DFT results

formula & symmetry & case & method & volume [Å³ per atom] & lab value \\
\hline
ordered Sc$_{0.75}$In$_{0.25}$N & C2/m, no. 12 & (001) biaxial strain, ε = -2% & GGA-PBE & 11.6 & - \\
Pb$_3$GeTeSe$_3$ & Cm, no. 8 & - & MACE-MPA-0 (machine-learned potential) & 31.1 & - \\
HfS$_2$ & Fd$\bar{3}$m, no. 227 & - & PET-MAD-S 1.6 (machine-learned potential) & 23.1 & - \\
Nb$_2$CN & Fd$\bar{3}$m, no. 227 & - & SevenNet-0 (machine-learned potential) & 11.3 & - \\
KYHf$_2$O$_6$ & Amm2, no. 38 & - & r²SCAN & 13.6 & - \\
Ti$_3$CN$_2$ & P$\bar{3}$m1, no. 164 & - & PET-OMAD-S (machine-learned potential) & 9.5 & - \\
Ca3MnNb2O9 & P-3m1 & - & PBE+U & 13.6 & - \\
In$_3$Li$_5$O$_4$ & C2/m, no. 12 & - & GGA-PBE & 14.2 & - \\
LiCdSn & P6$_3$/mmc, no. 194 & - & GGA-PBE & 23.1 & - \\
ordered Sc$_{0.6}$Ga$_{0.4}$N & C2/m, no. 12 & (100) biaxial strain, ε = -0.75% & GGA-PBEsol & 10.4 & - \\
Na$_4$RuPtSb$_4$ & C2/m, no. 12 & +1.5% strain applied along the [010] axis & MACE-MPA-0 (machine-learned potential) & 26.0 & - \\
tetragonal PbTiO$_3$ & - & +0.8% strain applied along the [110] axis & r²SCAN & 13.0 & unstrained PbTiO3 (P4mm): volume = 12.63 Å³/atom (diffraction) \\
Zr$_2$TiVSi$_4$ & Pmm2, no. 25 & - & PET-OMat-S (machine-learned potential) & 16.3 & - \\
AlAg & R$\bar{3}$m, no. 166 & - & GGA-PBE & 17.0 & - \\
In3GaP4 & P-43m & -1.2% uniaxial strain along [110] & PBE+D3(BJ) & 24.2 & - \\
PbSi$_5$N$_8$ & R$\bar{3}$m, no. 166 & (0001) biaxial strain, ε = -1.5% & GGA-PBE & 9.4 & - \\